Simulation summary

Y$_2$BiTe$_4$ (Imma, #74) by r²SCAN+rVV10 → cell volume per atom 34.5 Å3/atom
rhombohedral As$_2$Te$_3$, treated as non-magnetic by rev-vdW-DF2 → cell volume per atom 28.2 Å3/atom [measured: As2Te3 (C2/m): volume 28.45 Å³/atom (diffraction)]
Cs$_2$BiVO$_6$ (Pnma, #62) by r²SCAN → cell volume per atom 20.1 Å3/atom
MgSb$_2$Te$_4$ (R$\bar{3}$m, #166) by vdW-DF-cx → cell volume per atom 30.5 Å3/atom